Simulation summary

Task: estimate the r2SCAN result for Sr4GaBi(110) [C2/c, monoclinic] (15.1 Å film) (remark: doubtful: a label or description may not fit the structure that was computed).
Answer: work function 2.53 eV

Task: estimate the LDA result for a neutral O-site vacancy (v_O) (next to 1 Mo and 1 V) in VNbMo2O10 [P4mm, tetragonal] (28-atom cell).
Answer: density of states within about 0.4 eV of the Fermi level 0.259 states/eV per atom, spin polarisation near the Fermi level 28.38 %, net spin moment of the cell 3.423 μB and largest spin moment on one atom 1.462 μB

Task: estimate the HSE06 result for a Cd-on-Ag substitution (Cd_Ag) in Au2Ag [I4/mmm, tetragonal] (1 in 9).
Answer: substitution energy -0.37 eV

Task: estimate the HSE06 result for a (100) film of SrPtAuSn2 (about 9 Å thick (on the ordered crystal's own axes)) (remark: doubtful).
Answer: density of states within about 0.2 eV of the Fermi level 0.423 states/eV per atom

Q: What does PBEsol+DMFT give for Mg2Sc2Co(001) [I4/mmm, tetragonal] (10.0 Å film)?
A: The calculated band gap is 0.00 eV.

Task: estimate the HSE06 result for a neutral N interstitial in HfPt7 [C2/m] (32-atom cell).
Answer: density of states within about 0.4 eV of the Fermi level 0.636 states/eV per atom

Q: What does PBEsol give for Sr2La6Li3Mg [I4mm, tetragonal]?
A: The density of states within about 0.4 eV of the Fermi level is 1.453 states/eV per atom and the energy of mixing from SrLa3Mg2 and SrLa3Li2 in the P4/mmm structure is 3.736 meV/atom.

Task: estimate the r2SCAN result for the (110) surface of Ti3Te4 [C2/m] (3.6 Å film).
Answer: work function 4.36 eV

Task: estimate the mBEEF result for TiVO4 [P21/m, monoclinic].
Answer: largest spin moment on one atom 1.056 μB

Q: What does HSE06 give for a neutral Hg-on-Mg antisite in MgHg3Se2Te2 [Cmm2] (32-atom cell, from the pure elements) (remark: doubtful: it includes the strain energy of another functional's geometry)?
A: The formation energy is 1.80 eV.

Q: What does HSE06 give for a Co-on-Fe substitution (Co_Fe) in Rh2O3(II)-type Fe2O3 (1 in 16)?
A: The calculated widest gap near the Fermi level is 2.240 eV, the calculated gap between filled and empty levels is 2.240 eV, the net spin moment of the cell is 75 μB and the largest spin moment on one atom is 4.188 μB.
In the lab, undoped Fe2O3 (hematite (alpha), R-3c) shows a band gap of 2.03 eV (powder, UV-vis diffuse reflectance).

Task: estimate the MACE-MPA-0 (machine-learned potential) result for Hf2Cu2Ga [P4/mbm].
Answer: elastic constant C44 54.46 GPa, Poisson's ratio (Hill average) 0.335, longitudinal speed of sound in a polycrystal 3.943 km/s, transverse speed of sound in a polycrystal 1.964 km/s and elastic Debye temperature 256.3 K